{"formula": "BaSnO3", "sg": "Pm-3m", "case": "on the lattice of BaFeO3", "xc": "DFT-PBEsol", "Poisson's ratio (Hill average)": 0.298, "longitudinal speed of sound in a polycrystal [km/s]": 7.870, "transverse speed of sound in a polycrystal [km/s]": 4.224, "elastic Debye temperature [K]": 617.6, "experimental value": "unstrained BaSnO3 (Pm-3m): longitudinal speed of sound = 6.373 km/s (polycrystal, 95% dense, ultrasonic pulse-echo), transverse speed of sound = 3.82 km/s (polycrystal, 95% dense, 295 K, ultrasonic pulse-echo); unstrained BaSnO3 (cubic, Pm-3m): Poisson's ratio = 0.22 (ceramic), Debye temperature = 522 K (ceramic, from elastic constants, about 95% dense, ultrasonic pulse-echo)"}
{"formula": "monoclinic Mo2W", "sg": "C2/m, monoclinic", "xc": "DFT-r2SCAN", "lattice constant a [Å]": 9.475, "lattice constant b [Å]": 4.461, "lattice constant c [Å]": 5.469, "density [g/cm³]": 13.22, "mean distance to the nearest neighbour [Å]": 2.731, "β of the conventional cell [°]": 125.2}
{"formula": "orthorhombic AlBNSb", "sg": "Pmm2, orthorhombic", "case": "external pressure of 3 GPa", "xc": "DFT (LDA)", "density of states within about 0.2 eV of the Fermi level [states/eV per atom]": 0.234}
{"formula": "monoclinic ordered Hf0.5Zr0.5S2", "sg": "P2/m, monoclinic", "case": "-2% (100) biaxial strain", "xc": "PBE+D3(BJ)", "remark": "doubtful", "mean electronic relative permittivity": 10.45, "long-wavelength refractive index (mean over directions)": 3.232}